Simulation summary

AuPd$_3$V$_2$ [Cm], double counting: fixed, bands: r2scan, kelvin: 600 by r2SCAN+DMFT at 600 K with a fixed double counting, paramagnetic -> paramagnet's gap by DMFT 0.0 eV, paramagnet's largest lasting local moment along one axis by DMFT 0.67 μB, largest instantaneous local moment along one axis by DMFT 2.11 μB
AlFeTi [P-3m1] by DFT-r2SCAN (remark: the magnetic order is undecided) -> largest atomic moment 1.50 μB, magnetisation 0.00 T, size of the spin polarisation at Fermi level 0.00 %, lead of parallel spins over the best other order -2 meV per magnetic atom
Co$_4$PdS$_5$ [I-4], double counting: fixed, bands: pbesol, kelvin: 600 by PBEsol+DMFT at 600 K with a fixed double counting, paramagnetic -> paramagnet's gap by DMFT 0.0 eV, mass enhancement by DMFT 1.35, electronic heat capacity coefficient γ by DMFT, per formula unit 27.9 mJ/(mol K²), paramagnet's largest lasting local moment along one axis by DMFT 0.22 μB, largest instantaneous local moment along one axis by DMFT 1.46 μB
CoNi [P-6m2] by DFT-PBEsol -> energy of formation 0.00 eV per atom
AlCMn$_2$ [R-3m] by DFT-r2SCAN -> energy of formation -0.18 eV per atom
FePtInO5 [P21] by r2SCAN+U -> volume 11.3 Å³ per atom
MgN$_4$Ta$_2$ [P6$_3$mc] by DFT-r2SCAN -> volume 12.0 Å³ per atom
Ge$_3$LaSc$_2$ [P2$_1$/c] by DFT-r2SCAN (remark: the magnetic order is undecided) -> largest atomic moment 0.09 μB, magnetisation 0.03 T, size of the spin polarisation at Fermi level 2 %
LuMnO$_5$Si [C2/c] by DFT-r2SCAN -> energy of formation -3.01 eV per atom
Al$_3$Fe$_2$Th [Cmmm] by DFT-r2SCAN -> net moment 0.00 μB per atom
Cl$_3$Cs$_2$Li [Pnma] by PBE0 -> calculated band gap 7.05 eV
CoIn$_2$Y [P2/m] by DFT-r2SCAN -> density 7.28 g/cm³, energy above competing phases 78 meV/atom, cohesive energy 3.78 eV/atom, states at Fermi level 0.54 per eV per atom
Cu$_3$GaTe$_4$(114) surface [I-42m] by r2SCAN+rVV10 -> surface energy 0.59 J/m²
TiVPd2Si2 [P21/m] by DFT-r2SCAN -> largest atomic moment 1.71 μB, magnetisation 0.00 T, size of the spin polarisation at Fermi level 0.00 %, lead of parallel spins over the best other order -65 meV per magnetic atom
AgCuSe$_4$SiSr(100) surface [I-4] by r2SCAN+rVV10 -> ionization potential 4.93 eV
Fe$_2$O$_9$W$_2$ [C2/c] by DFT-HSE06 -> energy of formation -1.94 eV per atom
BeO [P42/mnm] by DFT-r2SCAN -> volume 7.1 Å³ per atom [experimental value: volume 6.97 Å³/atom (diffraction)]
As$_3$K$_3$Mn$_2$STi [Cm] by r2SCAN+rVV10 -> density 3.16 g/cm³, energy above competing phases 154 meV/atom, cohesive energy 3.47 eV/atom
BeO$_5$Si$_2$ [Pmmn] by DFT-HSE06 -> volume 8.0 Å³ per atom
GaNbO$_5$Sb [P-1] by r2SCAN+rVV10 -> volume 12.4 Å³ per atom
KTiS2 [R-3m], (10-14) surface by DFT-r2SCAN -> surface energy 0.18 J/m²
Sc$_4$Si$_3$ [Cmcm] by DFT-r2SCAN (remark: the magnetic order is undecided) -> net moment 0.06 μB per atom
Cu$_5$BO$_3$Se [Pnma, No. 62] by r2SCAN+rVV10 -> energy of formation -0.86 eV per atom
Na11BiSn4O16 [P2] by r2SCAN+rVV10 -> volume 12.1 Å³ per atom